* PbSn2Si5 in P-42m, No. 111: LDA bulk modulus 70 GPa
* Sb2Te3 in R-3m, No. 166: CHGNet 0.3.0+D3(BJ) (machine-learned potential) (remark: without LO-TO splitting) highest phonon wavenumber at q = 0 (without LO–TO splitting) 124 1/cm; vs measured: highest zone-centre phonon 165 cm⁻¹ (rhombohedral, Raman spectroscopy)
* ordered Sc0.75In0.25N in Pm-3m, No. 221: r2SCAN (remark: without LO-TO splitting) highest phonon wavenumber at q = 0 (without LO–TO splitting) 546 1/cm
* Ga4ScYN6 in Cm, No. 8: PBE volume 13.1 Å³/atom
* Ga8TaTi4Sc in C2/m, No. 12: PBEsol (remark: doubtful: it includes the strain energy of another functional's geometry) ΔEf -0.46 eV atom⁻¹
* LuLaO3 in P3m1, No. 156, biaxial ε∥ = +1%, (0001) plane: PET-OMat-S (machine-learned potential) strain-induced change in total energy 2.313 meV/atom, mean biaxial stress (tension positive) 2.500 GPa
* CuBi in P63/mmc, No. 194: r2SCAN computed energy gap 0.00 eV; vs measured: band gap 0 eV (NiAs type, a metal, no gap)
* NbLiSe3 in R-3c, No. 167: PBEsol volume 22.0 Å³/atom
* anatase-type SnO2 in I41/amd: PBEsol volume 13.8 Å³/atom; vs measured: SnO2 (P42/mnm): volume 11.92 Å³/atom (diffraction)
* MoSn2Te6 in R-3: rev-vdW-DF2 volume 29.8 Å³/atom
* FeB-type TiSi, under 2 GPa pressure: PBE D(E) averaged from about 0.2 eV below to about 0.2 eV above EF 0.307 states/eV per atom
* RbAg2I3 in Cmcm: SevenNet-0 (machine-learned potential) bulk modulus 8 GPa
* Bi2V3Sc3 in Amm2, No. 38, under 0.5 GPa pressure: PBE (remark: doubtful) volume 19.9 Å³/atom
* Hf3Ti3C4 in P3m1, at 12 GPa: WC volume 12.7 Å³/atom
* GaIr2Sb in P-6m2, No. 187: PBE a-axis length 3.903 Å, unit-cell edge length c 5.565 Å, D_calc 13.03 g/cm^3, average distance from each atom to its closest neighbor 2.633 Å, minimum distance from Sb to its nearest neighbors 2.679 Å, distance from Sb to its farthest first-shell neighbor 2.679 Å
* ZnPbNCl in P3m1, No. 156, +3% biaxial strain parallel to (0001), zero out-of-plane strain: TASK computed energy gap 2.70 eV
* MoTa3O6 in R3, No. 146: PBEsol D(E) averaged from about 0.2 eV below to about 0.2 eV above EF 0.555 states/eV per atom
* PtSn2Hf2Se10 in P3m1, No. 156: LDA volume 23.1 Å³/atom
* rhombohedral Sb, biaxial ε∥ = -1%, (0001) plane: SevenNet-0 (machine-learned potential) lowest zone-center optical phonon frequency (negative if imaginary) 101.0 1/cm
* SnRbBr3 in Pm-3m, No. 221: PBEsol volume 38.3 Å³/atom
* ordered AlAs0.5Sb0.5 in R3m, No. 160, uniaxially strained by +2% along [11-20], zero transverse strain: PBEsol strain-induced change in total energy 3.370 meV/atom, stress along the uniaxial loading direction (positive for tension) 2.088 GPa
* AgInO in P4/mmm, No. 123: SevenNet-l3i5 (machine-learned potential) ΔEf -0.23 eV atom⁻¹
* MoZrCN in R3m, No. 160: SCAN (remark: doubtful: it includes the strain energy of another functional's geometry) ΔEf -0.83 eV atom⁻¹
* WNb2Ta2C5 in R-3m, No. 166, biaxial ε∥ = +2%, (0001) plane: r2SCAN (remark: doubtful: the k-mesh, or the interpolation on it, may be too coarse) D(E) averaged from about 0.2 eV below to about 0.2 eV above EF 0.374 states/eV per atom
* tetradymite-type Sb2SeTe2 in R-3m, +2% biaxial strain in the (0001) plane: MACE-MPA-0+D3(BJ) (machine-learned potential) (remark: without LO-TO splitting) highest phonon wavenumber at q = 0 (without LO–TO splitting) 173 1/cm; vs measured: unstrained Sb2SeTe2 (rhombohedral tetradymite-type, R-3m): highest zone-centre phonon 168 cm⁻¹ (300 K, polarised micro-Raman)
* In2Cu2CoNi in P-6m2, No. 187: PET-OMat-S (machine-learned potential) lowest zone-center optical phonon frequency (negative if imaginary) -49.09 1/cm
* I2O5 in P21/c, No. 14: r2SCAN minimum distance from O to its nearest neighbors 1.775 Å, distance from O to its farthest first-shell neighbor 1.976 Å
* β-cristobalite SiO2 in I-42d, No. 122: PBE D_calc 2.127 g/cm^3, average distance from each atom to its closest neighbor 1.626 Å, a-axis length 5.042 Å, unit-cell edge length c 7.383 Å, mean O-site bond distance (CN = 2) 1.626 Å; vs measured: a = 5.07, c = 7.17 Å (β-cristobalite); SiO2 (hexagonal): density 2650 kg/m³ (298 K)
* In2PAs in P-4m2: GFN1-xTB (tight binding) volume 27.2 Å³/atom
* alpha-Li3N: SevenNet-0 (machine-learned potential) (remark: without LO-TO splitting) highest phonon wavenumber at q = 0 (without LO–TO splitting) 789 1/cm
* ordered AgCl0.5Br0.5 in R-3m, No. 166, biaxial ε∥ = -1.5%, (0001) plane: WC computed energy gap 0.57 eV
* HfZrN2 in Pmmn, +2% biaxial strain in the (001) plane: PBE strain-induced change in total energy 15.33 meV/atom, mean biaxial stress (tension positive) 10.18 GPa